orthorhombic La<sub>2</sub>OSe<sub>2</sub> (space group Pnma); SevenNet-l3i5 (machine-learned potential); energy of formation: -2.6 eV per atom
InTe (space group P63/mmc), sheet, 1 layer; PBE+D2 (remark: doubtful: it includes the strain energy of another functional's geometry); energy of formation: 0.0 eV per atom
orthorhombic Ta<sub>2</sub>CSe (space group Imm2); r2SCAN (remark: doubtful: it includes the strain energy of another functional's geometry); energy of formation: -0.4 eV per atom
Sb4SeTe5 (space group C2/m), sheet, 1 layer; PBE+D3(BJ); energy of formation: -0.1 eV per atom
AsP (space group C2); PBE+D3(BJ); energy of formation: 0.0 eV per atom
rhombohedral ordered In<sub>0.5</sub>Ga<sub>0.5</sub>S<sub>0.5</sub>Se<sub>0.5</sub> (space group R3m); PET-MAD-S 1.6+D3(BJ) (machine-learned potential); energy of formation: -0.7 eV per atom
GeBiGaSe<sub>4</sub>, sheet; PBE; energy of formation: -0.3 eV per atom
GeSb2SeTe3 (space group R3m); rev-vdW-DF2; energy of formation: -0.1 eV per atom
trigonal W<sub>2</sub>Ag (space group P-3m1); PBE; energy of formation: 0.6 eV per atom
tetragonal FeCu<sub>3</sub> (space group P4/mmm); SevenNet-l3i5 (machine-learned potential); energy of formation: 0.1 eV per atom
orthorhombic ordered NiGe<sub>0.5</sub>Si<sub>0.5</sub> (space group Pmn2<sub>1</sub>); PET-OMat-S (machine-learned potential); energy of formation: -0.4 eV per atom
trigonal AuAlTe<sub>2</sub> (space group P3m1); PET-OMat-S (machine-learned potential); energy of formation: -0.2 eV per atom
α-copper indium diselenide; PET-MAD-S 1.6 (machine-learned potential); energy of formation: -0.6 eV per atom [expt.: formation enthalpy = -200 kJ/mol]
tetragonal strontium stannate (space group I4/mcm); MACE-MPA-0 (machine-learned potential); energy of formation: -2.4 eV per atom
B20 NiSi (space group P213); LDA (remark: doubtful: it includes the strain energy of another functional's geometry); energy of formation: -0.5 eV per atom [expt.: NiSi (Pnma): formation enthalpy = -86.3 kJ/mol]
orthorhombic ordered Ba<sub>0.5</sub>Sr<sub>0.5</sub>Hf<sub>0.5</sub>Ti<sub>0.5</sub>O<sub>3</sub> (space group Pmm2); PBEsol; energy of formation: -3.3 eV per atom
ScAlO3 (space group R3c); SevenNet-0+D3(BJ) (machine-learned potential); energy of formation: -3.4 eV per atom
SiGe5 (space group I-4m2); PBEsol; energy of formation: 0.0 eV per atom
monoclinic TaGeSi (space group Cm); LAK (remark: doubtful: it includes the strain energy of another functional's geometry); energy of formation: -0.1 eV per atom
HgZnTe2 (space group R3m); PBEsol; energy of formation: -0.3 eV per atom
weberite-type La<sub>3</sub>TaO<sub>7</sub>; PBEsol; energy of formation: -3.5 eV per atom
Co2CuAu3In6 (space group P2/m); PBEsol; energy of formation: 0.0 eV per atom
monoclinic BiSb<sub>3</sub>Se<sub>4</sub>Te<sub>2</sub> (space group Pm), sheet, 1 monolayer; SevenNet-l3i5+D3(BJ) (machine-learned potential); energy of formation: -0.2 eV per atom
M'-type yttrium tantalate; PBE (remark: doubtful: it includes the strain energy of another functional's geometry); energy of formation: -3.3 eV per atom [expt.: formation enthalpy = -2067 kJ/mol, or -3.571 eV/atom (M' monoclinic, powder, 298 K, oxide melt solution calorimetry with literature oxide enthalpies)]
ilmenite-type zinc metastannate (space group R-3); r2SCAN (remark: doubtful: it includes the strain energy of another functional's geometry); energy of formation: -1.7 eV per atom
orthorhombic ordered Rb<sub>0.5</sub>Na<sub>0.5</sub>LiO (space group Pmn2<sub>1</sub>); PBEsol+D3(BJ) (remark: doubtful: it includes the strain energy of another functional's geometry); energy of formation: -1.5 eV per atom
monoclinic Ge<sub>2</sub>BiSb<sub>3</sub>Te<sub>8</sub> (space group Cm), sheet, 1 monolayer; r2SCAN+rVV10 (remark: doubtful: it includes the strain energy of another functional's geometry); energy of formation: -0.1 eV per atom
monoclinic ordered HfGe<sub>0.5</sub>Si<sub>1.5</sub>N<sub>4</sub> (space group Pm); MACE-MPA-0 (machine-learned potential); energy of formation: -1.0 eV per atom
YScGeSiO7 (space group P1); r2SCAN (remark: doubtful: it includes the strain energy of another functional's geometry); energy of formation: -3.2 eV per atom
HgGeBr<sub>5</sub>Cl, sheet; PBE+D3 (remark: doubtful: it includes the strain energy of another functional's geometry); energy of formation: -0.6 eV per atom
Sn2SiGeS4Se4 (space group C2); PBEsol+D3(BJ) (remark: doubtful: it includes the strain energy of another functional's geometry); energy of formation: -0.4 eV per atom
orthorhombic CoNiSi<sub>2</sub> (space group Pmn2<sub>1</sub>); PBE; energy of formation: -0.5 eV per atom